{"compound": "calcium orthostannate", "space_group": "Pbam", "system": "uniaxial strain ∥ [001]: -1%", "method": "PET-MAD-S 1.6+D3(BJ) (machine-learned potential)", "volume [Å³/atom]": 12.8, "experimental value": "unstrained Ca2SnO4 (Pbam): volume = 13.02 Å³/atom (diffraction)"}
{"compound": "SnZrS4", "space_group": "Imma", "method": "MACE-MPA-0 (machine-learned potential)", "volume [Å³/atom]": 24.3}